Simulation summary

SrIr2Ge2 (I4/mmm, #139), (100) surface, 6.3 Å thin film by hybrid DFT (HSE06) (remark: doubtful) → D(E) averaged from about 0.2 eV below to about 0.2 eV above EF 0.384 states/eV per atom
Rb2PdF3Cl (Amm2, #38), neutral rubidium monovacancy (V_Rb), 28-atom supercell by OFR2 → cell spin magnetic moment 1 Bohr magnetons, maximum local spin moment 0.187 Bohr magnetons
RhAu4 (I4/m, #87) by optPBE-vdW → D(E) averaged from about 0.2 eV below to about 0.2 eV above EF 0.657 states/eV per atom
K2NaSbCl6 (R3, #146), cesium on the potassium site (Cs_K) (site 2 of 2), substituted fraction x = 1/8 by DFT (PBEsol) → substitution energy E_sub -0.2 eV
Li3ScB2O6 (P2_1/c, #14), silicon on the boron site (Si_B), substituted fraction x = 1/8 by hybrid DFT (HSE06) → calculated maximum gap around the Fermi energy 4.189 eV, calculated electronic gap between occupied and empty levels 2.087 eV, cell spin magnetic moment 1 Bohr magnetons, maximum local spin moment 0.185 Bohr magnetons
Zr2PdSi2 (Immm, #71), (100) surface, 5.7 Å thin film by DFT (LDA) → electron work function 3.9 eV
FeNi4 (C2/m, #12) by MEAM (force field) → minimum optical phonon frequency ω_min at the Γ point (imaginary modes negative) 148.6 cm⁻¹
Ag2ZnBr4 (P-42m, #111) by DFT (r2SCAN) → ΔHf -0.8 eV atom⁻¹
SnGeS3 (P2_1/c, #14) by rVV10 → mean atomic volume 25 Å³/atom [observed: volume 24.47 Å³/atom (diffraction)]
Ga3AlP2NAs (Pm, #6) by GFN1-xTB (tight binding) → ΘD (elastic) 367.6 K
Hg3Mg6Se4S2Te3 (Cm, #8) by r2SCAN+D3(BJ) → reciprocal of the direction-averaged inverse hole effective mass 0.246 m_e
CoPt2Ni4 (R3m), (11-20) surface, 6.5 Å film by r2SCAN+rVV10 → D(E) averaged from about 0.2 eV below to about 0.2 eV above EF 0.766 states/eV per atom, spin polarisation near the Fermi level -60.45 %, maximum local spin moment 2.162 Bohr magnetons
Hf2TiS5Se (Cm, #8) by r2SCAN+D3(BJ) → mean atomic volume 22 Å³/atom
NiNbGe2 (P4/nmm, #129), neutral germanium monovacancy (V_Ge) (4-fold site), 32-atom supercell by DFT (PBEsol) → average outward relaxation of the first-neighbor shell around the defect -0.155 Å, largest displacement of a host atom 0.157 Å
YSc4 (I4/m, #87), (110) surface, 15.5 Å thin film by DFT (LDA) (remark: doubtful: it includes the strain energy of another functional's geometry) → surface energy σ 1.4 J/m2
Hf6C3N2O (P-1, #2), neutral hafnium monovacancy (V_Hf) (next to 3 C and 3 N), 36-atom supercell by DFT (r2SCAN) → D(E) averaged from about 0.4 eV below to about 0.4 eV above EF 0.200 states/eV per atom
TiTe (P4/nmm), sheet, 1 layer by DFT (LDA) → D(E) averaged from about 0.2 eV below to about 0.2 eV above EF 0.984 states/eV per atom
ordered Mg0.5Zn0.5Pd (I4/mmm, #139), neutral zinc monovacancy (V_Zn), 32-atom supercell by DFT (LDA) → D(E) averaged from about 0.4 eV below to about 0.4 eV above EF 0.253 states/eV per atom
RbAuBr4 (P2_1/c, #14), (001) surface, 4.4 Å thin film by mBEEF → CBM depth below vacuum 5.1 eV
ordered In0.375Ga0.25Al0.375As (Cm, #8), tin on the gallium site (Sn_Ga) (site 1 of 2), substituted fraction x = 1/6 by DFT (r2SCAN) (remark: doubtful) → calculated maximum gap around the Fermi energy 0.289 eV
Hf3Zr5C4S2O2 (Pm) by DFT (PBEsol) → mean atomic volume 14 Å³/atom
Al3B2P4As (Cm, #8) by DFT (r2SCAN) (remark: doubtful) → reciprocal of the direction-averaged inverse hole effective mass 0.336 m_e
CaAl4 (I4/mmm), (100) surface, 4.3 Å film by PBEsol+D4 → surface energy σ 1.1 J/m2
PtBr2I2 (Cmmm, #65), tellurium on the iodine site (Te_I), substituted fraction x = 1/10 by r2SCAN+D3(BJ)-ATM → calculated maximum gap around the Fermi energy 0.481 eV, calculated electronic gap between occupied and empty levels 0.481 eV